Computed values

compound  symmetry  system  method  remark  result  observed
alpha-cristobalite-like CO$_2$  -  -  SevenNet-l3i5+D3(BJ) (machine-learned potential)  -  mean atomic volume 7.8 Å³ per atom  CO2 (Pa-3): volume = 14.82 Å³/atom (150 K, diffraction)
Si3C2Ge  I-4m2  -4.5% biaxial strain in the (001) plane  PET-OMAD-S (machine-learned potential)  -  strain energy E$_s$ 36.04 meV/atom; average in-plane stress (σ$_{xx}$ + σ$_{yy}$)/2 (tensile > 0) -9.562 GPa  -
SnGe  F-43m  -  DFT (LDA)  -  G$_{VRH}$ 36.99 GPa; Hill-averaged Young's modulus 90.86 GPa; elastic tensor component C$_{11}$ 91.75 GPa; elastic tensor component C$_{12}$ 37.75 GPa; elastic tensor component C$_{44}$ 45.67 GPa; Poisson's ratio (Hill) 0.228  -
PbMgSSe  P-6m2, hexagonal  -  DFT-PBEsol  -  conduction-band effective mass 0.40 m₀  -
Mn-Fe-Pt-Co compound MnFePtCo  P4mm, tetragonal  -  MACE-MPA-0 (machine-learned potential)  -  E$_f$ -0.12 eV per atom  -
SnGeO2  Cmc21  -  HSE06@PBE  -  computed E$_{gap}$ 2.30 eV  -
ordered MoSe$_{0.75}$Te$_{1.25}$  Pm, monoclinic  -  PBE+D2  -  directionally averaged hole effective mass (harmonic mean) 1.315 m₀  -
ordered Hf$_{0.5}$Ti$_{0.5}$N  P4/mmm, tetragonal  under 4 GPa  DFT-PBEsol  -  lowest optical-branch frequency at the BZ center (negative for an imaginary mode) 210.7 1/cm  -
ordered In$_{0.875}$Al$_{0.125}$P$_{0.375}$Sb$_{0.625}$  P3m1, trigonal  biaxially strained by +2.4% in the (0001) plane, cell otherwise fixed  vdW-DF2  -  strain energy E$_s$ 9.521 meV/atom; average in-plane stress (σ$_{xx}$ + σ$_{yy}$)/2 (tensile > 0) 1.679 GPa  -
high tridymite (SiO$_2$)  -  (0001) biaxial strain, ε = -1.2%  AM05  doubtful  directionally averaged hole effective mass (harmonic mean) 1.387 m₀  -
Nb-W-Al compound NbWAl$_{10}$  P312, trigonal  (0001) biaxial strain, ε = +1.5%  DFT-PBE  doubtful  DOS within ~0.4 eV of E$_F$ 0.318 states/eV per atom  -
PdTeSe  P3m1, trigonal  (11-20) biaxial strain, ε = -2%  PBE+D3(BJ)  -  ε$_{zz}$ (z normal to the (11-20) plane) 1.963 %  -
Ti$_9$MnO$_{20}$ (titanium manganese oxide)  C2/m, monoclinic  -  PBE+U  -  magnetization M 0.10 μ_B/atom  -
ordered Ba$_{0.5}$Ca$_{0.5}$MnO$_3$  P4/mmm, tetragonal  -  SCAN  not the ground state  magnetization M 0.60 μ_B/atom  -
cubic SrTiO$_3$  Pm-3m, cubic  (111) biaxial strain, ε = -1%  GW (G₀W₀@LDA)  -  computed E$_g$ (direct) 3.658 eV  unstrained SrTiO3 (perovskite, Pm-3m): smallest direct gap = 3.75 eV (ellipsometry)
In$_3$AlGa$_2$P$_6$ (indium aluminum gallium phosphide)  P31m, trigonal  -  r²SCAN+D3(BJ)  -  conduction-band effective mass 0.17 m₀  -
Li$_2$ZnOSe  P4/mmm, tetragonal  +2.4% strain along [100], no Poisson relaxation  DFT-PBE  -  mean nearest-neighbour distance 2.179 Å; d$_{min}$(Li–first shell) 1.988 Å; largest Li–ligand distance in the first coordination shell 2.035 Å  -
Pt-Sn-Pb compound Pt$_5$SnPb  P4/mmm, tetragonal  -  DFT-PBEsol  -  DOS within ~0.2 eV of E$_F$ 0.278 states/eV per atom  -
AgLiS  Cmcm  -  DFT-PBEsol  -  directionally averaged hole effective mass (harmonic mean) 1.144 m₀; G$_{VRH}$ 7.83 GPa; Hill-averaged Young's modulus 21.09 GPa; Poisson's ratio (Hill) 0.347; longitudinal sound speed in the polycrystalline material 2.751 km s⁻¹  -
SrLa$_2$P$_2$Cl$_2$  Cc, monoclinic  -  DFT-PBEsol  -  d$_{min}$(Cl–first shell) 2.893 Å; largest Cl–ligand distance in the first coordination shell 3.795 Å  -
cubic PbHfO$_3$  Pm-3m, cubic  -  DFT-PBE  -  Poisson's ratio (Hill) 0.277; longitudinal sound speed in the polycrystalline material 5.271 km s⁻¹; isotropic aggregate V$_S$ 2.927 km s⁻¹; elastic Debye temperature θ$_D$ 399.5 K  -
LiBiHf$_2$O$_6$ (lithium bismuth hafnium oxide)  R3, rhombohedral  -  DFT-PBEsol  -  unit-cell parameter a 5.578 Å; cell parameter along the c axis 14.21 Å; mass density 8.706 g/cm3; mean nearest-neighbour distance 2.078 Å  -
ordered Sc$_{0.5}$In$_{0.5}$N  R-3m, rhombohedral  under 8 GPa  DFT-PBEsol  without LO-TO splitting  top zone-centre optical mode 610 1/cm  -
BaSr$_2$Nb$_3$O$_9$ (barium strontium niobium oxide)  P-3m1, trigonal  -  DFT-PBEsol  -  mean atomic volume 13.2 Å³ per atom  -
In$_2$ScGa$_2$AlN$_6$  Cm, monoclinic  uniaxial strain ε = +0.5% along [001]  DFT-PBEsol  -  directionally averaged hole effective mass (harmonic mean) 1.158 m₀; strain energy E$_s$ 0.174 meV/atom; applied uniaxial stress (σ > 0 for tension) 0.908 GPa  -
Ti-Ta-Nb-Ir compound TiTaNb$_2$Ir$_8$  R3m, rhombohedral  fixed TiTaNb$_2$Co$_8$ cell  DFT-r2SCAN  -  mean nearest-neighbour distance 2.477 Å; mean bond length between the Ir site and its 6 nearest neighbours 2.350 Å  -
ordered Sn$_{0.5}$Si$_{0.5}$C$_4$  Cm, monoclinic  -  DFT-PBE  -  DOS within ~0.2 eV of E$_F$ 0.051 states/eV per atom  -
BaGeCO  P3m1, trigonal  -  DFT (LDA)  doubtful  conduction-band effective mass 0.62 m₀  -
V-Ni-Ga compound V$_6$Ni$_7$Ga$_{16}$  Fm-3m, cubic  -  DFT-PBE  -  mean atomic volume 14.2 Å³ per atom  -
K$_2$YAgBr$_6$ (potassium yttrium silver bromide)  Fm-3m, cubic  -  DFT (LDA)  -  computed E$_g$ (direct) 3.314 eV  -
LiAg$_2$BN$_2$  I4/mmm, tetragonal  -  PET-OMat-S (machine-learned potential)  -  mean atomic volume 14.2 Å³ per atom  -
ordered WS$_{1.5}$Se$_{0.5}$  P3m1, trigonal  -  rev-vdW-DF2  -  mean atomic volume 18.3 Å³ per atom  -